NbMo (Cmmm), (010) surface, 9.1 Å film by LDA -> work function 4.7 eV
Al2 Cd1 Se4 (I4₁/amd, tetragonal), substitutional mercury on the cadmium site, 1/4 substitution by r2SCAN -> calculated widest gap near the Fermi level 1.703 eV, calculated gap between filled and empty levels 1.703 eV [experiment: undoped Al2 Cd1 Se4 (I-4): band gap = 2.95 eV (single crystal, 295 K, transmittance and reflectance)]
Al1 Mg2 Nb1 O6 (R3, rhombohedral), substitutional germanium on the aluminum site, 1/4 substitution by LDA -> lattice constant a 5.032 Å, lattice constant c 13.66 Å, mean distance from the doped site to its 6 nearest neighbours 1.940 Å, change in volume per atom 0.814 %
Ca2 O6 Ru1 Zr1 (I4/m, tetragonal) by PBE -> magnetic moment 0.2 μB/atom